Calculated properties

Within r2SCAN+rVV10, KAg2NbS4 (I-42m) is found to have a volume of 24.1 Å³/atom.
In experiments on ZrNi (Cmcm), the volume is 16.65 Å³/atom (diffraction). ZrNi (I4/m) (no spin) was studied in PBE, where its volume equals 16.5 Å³/atom.
Within r²SCAN, KCa2In (Fm-3m) is found to have a volume of 33.5 Å³/atom.
In experiments on Tl3AgTe2 (P21/c), the volume is 30.15 Å³/atom (diffraction). Tl3AgTe2 (P2_1/m) was studied in r2SCAN+rVV10, where its volume equals 30.5 Å³/atom.
Experiment gives PdF2 (P42/mnm) a volume of 13.87 Å³/atom (diffraction). PdF2 (Pa-3) was studied in r²SCAN, where its volume equals 12.6 Å³/atom.
Within r²SCAN, Cu2CdHfTe4 (P-42m) is found to have a volume of 30.1 Å³/atom.
Experimentally, MoIr (Pmma) has a volume of 14.64 Å³/atom (diffraction). Within r²SCAN, MoIr (P4/mmm) is found to have a volume of 14.8 Å³/atom.
NaSr2Sb (Fm-3m) was studied in r2SCAN+rVV10, where its volume equals 33.9 Å³/atom.
Tl2PtS2 (Pbam) was studied in r2SCAN+rVV10, where its volume equals 23.6 Å³/atom.
ScNiGeH (P4/nmm) was studied in r²SCAN, where its volume equals 12.2 Å³/atom.
Within r2SCAN+rVV10, AgAl3S5 (P1) is found to have a volume of 21.2 Å³/atom.
Li2BeO2 (I-42d) was studied in r2SCANh, where its volume equals 7.7 Å³/atom.
Ba2GaSi3 (R32) was studied in r²SCAN, where its volume equals 26.2 Å³/atom.
Within r²SCAN, Ca4LaSbTe4 (Cmcm) is found to have a volume of 33.3 Å³/atom.
In experiments on Cs2PoBr6 (Fm-3m), the volume is 36.87 Å³/atom (diffraction). Within r2SCAN+rVV10, Cs2PoBr6 (Fm-3m) is found to have a volume of 36.5 Å³/atom.
Lu2S3 (Pnma) was studied in r2SCAN+rVV10, where its volume equals 20.0 Å³/atom.
Within r2SCAN+rVV10, SrBi2Te4 (R-3m) is found to have a volume of 36.3 Å³/atom.
Ac2MnMoO6 (P2_1/c) was studied in r²SCAN, where its volume equals 13.7 Å³/atom.
Tl2Ca3(CN2)4 (C2/m) was studied in r2SCAN+rVV10, where its volume equals 16.3 Å³/atom.
Within r2SCAN+rVV10, CsTcCl6 (C2/c) is found to have a volume of 26.6 Å³/atom.
When Mg3Au (P-3c1) is measured, the volume is 19.96 Å³/atom (diffraction). Mg3Au (Pm-3n) was studied in r²SCAN, where its volume equals 19.1 Å³/atom.
P2H4S2 (C2/c) was studied in r2SCAN+D4, where its volume equals 17.6 Å³/atom.
As measured, HfSn (P213) has a volume of 21.88 Å³/atom (diffraction). Within r²SCAN, HfSn (P2_13) is found to have a volume of 22.4 Å³/atom.
Within HSEsol, AgBiSn2Se4 (P2/m) is found to have a volume of 25.0 Å³/atom.